SnC6P2H18Cl4 (P21/c): theory against experiment

### Volume
| source | value | notes |
|---|---|---|
| lab | 11.98 Å³/atom | 188 K, diffraction |
| r²SCAN+rVV10 | 11.58 Å³/atom | calculated |
| r2SCAN | 12.48 Å³/atom | calculated |